Simulation summary

Calculations on HfPdSi (space group Pnma) (pressure: 15 GPa) with PBE yield a mean atomic volume of 15.1 Å³/atom. Experiment gives HfPdSi (Pnma) at ambient pressure a volume of 16.05 Å³/atom (diffraction).
With HSE06@PBE, we obtain for CdPdO2 (space group Pmna) a calculated energy band gap of 2.29 eV.
With revPBE, we obtain for BaPbTiO4 (space group I4mm) a mh* (harmonic average over directions) of 0.764 m₀.
With PBEsol, we obtain for B3 aluminum arsenide ((001) biaxial strain, ε = +2.25%) a crystallographic density Dx of 3.615 g/cm³, a ⟨dNN⟩ of 2.478 Å, a distance from aluminum to the closest atom in its first coordination shell of 2.478 Å, a longest Al bond length in the first coordination shell of 2.478 Å and a perpendicular strain ε⊥ along the (001) normal of -2.345 %. When unstrained AlAs (zincblende, F-43m) is measured, the density is 3.76 g/cm³.
With PBEsol, we obtain for CsReS4 (space group I41/amd) a crystallographic density Dx of 3.804 g/cm³, a ⟨dNN⟩ of 2.393 Å, a lattice parameter a of 6.551 Å, a lattice parameter c of 18.20 Å and a mean distance between the S site and its first-shell neighbors of 2.143 Å.
With PBEsol, we obtain for yavapaiite-type BaSnP2O8 (+2.4% strain along [001], no Poisson relaxation) (remark: doubtful) a mh* (harmonic average over directions) of 2.293 m₀.
Calculations on A15 vanadium-gallium with PBEsol yield a mean density of states in a window of roughly ±0.2 eV centred on EF of 1.915 states/eV per atom and a maximum spin magnetic moment on a single atom of 0.000 μB.
Calculations on a two-dimensional crystal of ZrSe2 (zirconium diselenide) with PBE yield an ionisation energy of 5.74 eV.
Calculations on LaBiTi2O6 (space group P4/mmm) with PBEsol yield a mean density of states in a window of roughly ±0.2 eV centred on EF of 0.605 states/eV per atom.
With PBEsol, we obtain for V3PdCu3Mg (space group P4mm) (+2.4% biaxial strain in the (001) plane) (remark: doubtful: the average over energy may be far from the value at the Fermi level itself, and can even change the other way) a mean density of states in a window of roughly ±0.2 eV centred on EF of 0.619 states/eV per atom.
Calculations on trigonal Se (space group P3221) (-1.5% uniaxial strain along [11-20]) with PBE+D3(BJ) yield a mean atomic volume of 24.2 Å³/atom. Experimentally, unstrained Se (P3121) has a volume of 27.26 Å³/atom (diffraction).
With PBE, we obtain for a sheet of Ge2MoCrTe6 an ionisation energy of 5.05 eV.